Boltzmann equation in PET-OMAD (on a structure that the potential relaxed and DFT didn't) gives MgGeAs2 [I-42d] (temperature: 300) a mean lattice thermal conductivity at 300 K by the Boltzmann equation in a learned potential of 7.70 W/(m K), a lattice thermal conductivity in its best direction at 300 K by the Boltzmann equation in a learned potential of 7.70 W/(m K), a lattice thermal conductivity in its worst direction at 300 K by the Boltzmann equation in a learned potential of 7.60 W/(m K), a ratio of the best direction's lattice thermal conductivity to the worst's at 300 K by the Boltzmann equation in a learned potential of 1.01, a mean lattice thermal conductivity with one isotope of each element at 300 K by the Boltzmann equation in a learned potential of 7.80 W/(m K) and a mean width of the phonons, as a share of their frequency, at 300 K by the Boltzmann equation in a learned potential of 1.0 %. HSE06 gives CsNa2CuO2 [Pnnm, orthorhombic] a calculated least direct gap of 3.42 eV. HSE06 predicts that TlCdAsTe3 [R3m, rhombohedral] has a calculated least direct gap of 0.95 eV. HSE06, changed by as much as spin-orbit coupling changes PBE's predicts that ThIrSb [F-43m, cubic] (gap: HSE06, wavelength: 589, thickness: 500) has a calculated band gap with spin-orbit coupling of 0.96 eV. r2SCAN+rVV10 gives YB2C2 [P4/mbm] a width of the clear window above the lowest plasmon of 0.00 eV, a width of the hyperbolic range of photon energy of 0.13 eV, a chroma C* of 19, a lightness L* of 58, a redness a* of 17 and a yellowness b* of 9. HSE06+D3 gives InSeI [Pnma, orthorhombic] a volume of 33.0 Å³ per atom. In experiments on InSeI (I41/a), the volume is 36.45 Å³/atom (diffraction). r2SCAN gives Be2BrF3 [C2] a volume of 16.0 Å³ per atom. r2SCAN gives Te3S [P3121, trigonal] a volume of 33.6 Å³ per atom. r2SCAN predicts that LuOs2Ge2 [I4/mmm] has a density of 13.38 g/cm³, an energy above competing phases of 76 meV/atom, a cohesive energy of 6.03 eV/atom and a states at Fermi level of 0.56 per eV per atom. r2SCAN+rVV10 predicts that VOBrCl [C2, monoclinic] has an energy of formation of -1.82 eV per atom. phonons alone in r2SCAN, at 300 K predicts that Nb2Zn5Ga [I4/mmm] has a mean free path of electrons at 300 K in r2SCAN of 19.4 nm. r2SCAN+rVV10 predicts that beta-ZrI2 has an energy of formation of -1.05 eV per atom. Experiment gives ZrI2 (phase not stated) a formation enthalpy of -62 kcal/mol (298 K). r2SCAN predicts that AcAlO3 [Pm-3m, cubic] has a density of 8.70 g/cm³, an energy above competing phases of -112 meV/atom and a cohesive energy of 6.72 eV/atom. r2SCAN gives CsCl-type NiGa a density of 8.95 g/cm³, an energy above competing phases of 40 meV/atom, a cohesive energy of 4.11 eV/atom and a states at Fermi level of 0.40 per eV per atom. HSE06 predicts that γ-NH4Br [P4/nmm] has a calculated band gap of 5.59 eV. r2SCAN gives Li2SnGeO4 [C2, monoclinic] a net moment of 0.00 μB per atom. r2SCAN gives YRh3Zn2 [P6/mmm] an energy of formation of -0.54 eV per atom. r2SCAN predicts that BeSc2S4 [P-3m1, trigonal] has a volume of 19.3 Å³ per atom. r2SCAN gives CuAu-ordered CuGaS2 [P-4m2] a net moment of 0.00 μB per atom. PBEsol, for the best-conducting or the mean polarisation predicts that HfTiCCl2 [P21/m, monoclinic] (wavelength: 633, thickness: 10) has an energy of the lowest plasmon for the best-conducting or the mean polarisation of 21.42 eV. r2SCAN, of the electrons alone, at long wavelengths predicts that Cs4ZnGe3Cl12 [R3m] has a birefringence of 0.033 and a refractive index of 1.932. G0W0 with spin-orbit coupling predicts that rock salt BaTe [Fm-3m, cubic] has a calculated band gap of 2.76 eV. PBEsol predicts that AgCdAl7 [P-3m1, trigonal] has an energy of formation of 0.01 eV per atom. r2SCAN gives CaMn5As4 [P-3m1, trigonal] a volume of 20.1 Å³ per atom. r2SCAN+rVV10 predicts that ScHfAsTe2 [R3m, rhombohedral] has an energy of formation of -1.20 eV per atom. HSE06 gives Hg2Ge2O5 [C2, monoclinic] a static permittivity of 7.3. r2SCAN gives RbLu2F7 [Cmmm, orthorhombic] a static permittivity of 6.6. PBE gives ZrCl3 [P63/mcm, hexagonal] a calculated band gap of 0.00 eV. r2SCAN+rVV10 predicts that K3RhH4F10 [P-1, triclinic] has a calculated least direct gap of 2.56 eV. anisotropic Eliashberg theory in PBEsol gives Na2AgCd5 [I4/mmm] a superconducting temperature by anisotropic Eliashberg theory of 0.5 K. PBEsol predicts that Ba2Sr2Ti3GeO12 [Pn-3m, cubic] has a bulk modulus of 182 GPa. r2SCAN gives Rb2HfGe3O9 [P63/m, hexagonal] a net moment of 0.00 μB per atom.